DFT results

Formula; Symmetry; System; Theory; Remark; Result; experimental value
willemite-II silicon nitride; -; -; rSCAN; -; calculated minimum direct band gap 4.886 eV; Si3N4 (cubic spinel, Fd-3m): band gap 4.8 eV (powder, soft X-ray absorption and emission spectroscopy)
HfTi3S8; P4/mmm; at 5 GPa; PET-OMat-S (machine-learned potential); -; V/N 18 Å3/atom; -
ferrous sulfide; P4/nmm; -; PBE+D3(BJ); -; V/N 16 Å3/atom; volume 17.03 Å³/atom (298 K, diffraction)
KScZr₂O₆; Pmm2; -; DFT (r2SCAN); -; calculated energy band gap 4.1 eV; -
ordered GaP₀.₇₅As₀.₂₅; I4̄2m; -; DFT (PBEsol); -; bulk modulus K 81 GPa; -
ordered ReS₁.₅Te₀.₅; Imm2; -; PET-OMat-S (machine-learned potential); doubtful: it includes the strain energy of another functional's geometry; E_f -0.2 eV/atom; -
antimony(III) oxide; P4₂/mcm; -; DFT (PBE); doubtful; density of states within about 0.2 eV of the Fermi energy 0.092 states/eV per atom; -
GeTiO₃; P4mm; -; DFT (PBE); -; V/N 13 Å3/atom; -
Mg₂CdSnO₄; Pmm2; -; SCAN; -; calculated energy band gap 0.4 eV; -
MnH₂O₂; P3̄m1; with the lattice vectors of MgH₂O₂; r²SCAN+rVV10; -; magnetic moment per atom 1.0 μB per atom; -
MgZnAs₂O₇; C2; ordered, space group C2, 100% unlike pairs; DFT (PBEsol); doubtful: the cell's symmetry or starting geometry may have kept it from a lower structure; "unit-cell edge length a 6.555 Å; lattice parameter b 8.538 Å; unit-cell edge length c 4.810 Å; mass per unit volume 4.465 g cm⁻³; mean distance to the closest neighbouring atom 1.759 Å"; -
hexagonal rubidium antimonide; -; (0001)-plane biaxial strain: -2.4%; PBE0@PBE; doubtful: the step to a band edge, which was taken from another method's bands, may not hold here; calculated minimum direct band gap 1.524 eV; Rb3Sb (cubic, Li3Bi type, Fm-3m): band gap 1.0 eV (p-type)
LiLaVAs₂; Pmmm; ferromagnetic configuration; DFT (r2SCAN); -; "density of states within about 0.4 eV of the Fermi energy 0.461 states/eV per atom; electron spin polarization in an energy window around EF 20.86 %; largest local spin magnetic moment μ_spin 2.107 μ_B"; -
neodymium monosulfide; Fm3̄m; (001)-plane biaxial strain: +2%; DFT (PBE); -; V/N 25 Å3/atom; unstrained NdS (Fm-3m): volume 23.16 Å³/atom (diffraction)
PbSiC₂; P3m1; (0001)-plane biaxial strain: -3%; DFT (PBEsol); -; "strain energy 30.04 meV per atom; average in-plane stress (σxx + σyy)/2 (tensile > 0) -12.04 GPa"; -
Sn₂Ge₂S₄TeSe₃; -; 2D sheet; HSE03; -; work function Φ 5.7 eV; -
MnFe₂Co; Immm; -; MEAM (force field); without LO-TO splitting; highest optical phonon frequency at Γ 309 1/cm; -
lanthanum scandate; P3m1; at 3 gigapascals; DFT (PBEsol); -; static εr 22; LaScO3 (Pnma) at ambient pressure: static permittivity 30 (298 K)
potassium tetrabromoplatinate; P4/mmm; (001)-plane biaxial strain: +2.4%; DFT (PBE); without LO-TO splitting; highest optical phonon frequency at Γ 218 1/cm; unstrained K2PtBr4 (P4/mmm): highest zone-centre phonon 232 cm⁻¹ (vibrational spectroscopy)
HfTaB₂; P4/mmm; -; DFT (PBEsol); -; V/N 13 Å3/atom; -
Fe₅Co₆Pt₂Ni; P4mm; +1.5% uniaxial strain parallel to [110]; DFT (PBEsol); -; "density of states within about 0.4 eV of the Fermi energy 0.878 states/eV per atom; electron spin polarization in an energy window around EF -50.52 %; largest local spin magnetic moment μ_spin 2.728 μ_B; strain energy 1.706 meV per atom; stress along the uniaxial loading direction (positive for tension) 3.424 GPa"; -
zinc-blende AlP; F-43m; +2% biaxial strain in the (001) plane, other dimensions held; DFT (PBEsol); -; "strain energy 9.513 meV per atom; average in-plane stress (σxx + σyy)/2 (tensile > 0) 3.580 GPa"; -
WSeTe; P6₃mc; -; rVV10; -; bulk modulus K 47 GPa; -
ZrGeSi; F222; -; DFT (r2SCAN); -; "mass per unit volume 6.132 g cm⁻³; mean distance to the closest neighbouring atom 2.693 Å; unit-cell edge length a 5.183 Å; lattice parameter b 8.843 Å; unit-cell edge length c 9.073 Å; average distance from the Zr site to its 10 nearest neighbors 2.879 Å"; -
Sn₂Al; I4/mmm; -; optB88-vdW; doubtful; average Fermi velocity 10.41 10⁵ m/s; -
PTaO₄; Cmmm; -; DFT (PBE); -; "mass per unit volume 6.683 g cm⁻³; mean distance to the closest neighbouring atom 2.007 Å; unit-cell edge length a 6.606 Å; lattice parameter b 6.790 Å; unit-cell edge length c 3.057 Å; average distance from the P site to its 6 nearest neighbors 2.030 Å"; -
NbMo; Cmmm; -; DFT (PBE); -; "unit-cell edge length a 3.230 Å; lattice parameter b 4.602 Å; unit-cell edge length c 4.528 Å; mass per unit volume 9.320 g cm⁻³; mean distance to the closest neighbouring atom 2.781 Å; smallest first-neighbour distance of niobium 2.781 Å"; -
MgCd₂Zn₂HgO₆; Cm; -; SevenNet-l3i5 (machine-learned potential); -; V/N 15 Å3/atom; -
tantala; Pmmn; (001)-plane biaxial strain: +1.5%; DFT (PBEsol); -; "orientationally averaged effective hole mass (harmonic average) 2.219 m_e; strain energy 10.30 meV per atom; average in-plane stress (σxx + σyy)/2 (tensile > 0) 8.123 GPa"; -
sodium nitrate; R32; +6.75% [11̄00]/[0001] shear strain; DFT (PBE); without LO-TO splitting; highest optical phonon frequency at Γ 1344 1/cm; NaNO3 (R-3c): highest zone-centre phonon 1384 cm⁻¹ (powder, film, micro-Raman)
TiWCo₃Al₃; P4̄m2; -; PET-OMat-S (machine-learned potential); -; lowest q = 0 optical phonon frequency ν_opt (minus sign if imaginary) 91.39 1/cm; -
Sn3S2Se4; P-3m1; -; HSE06@PBE; -; calculated minimum direct band gap 1.614 eV; -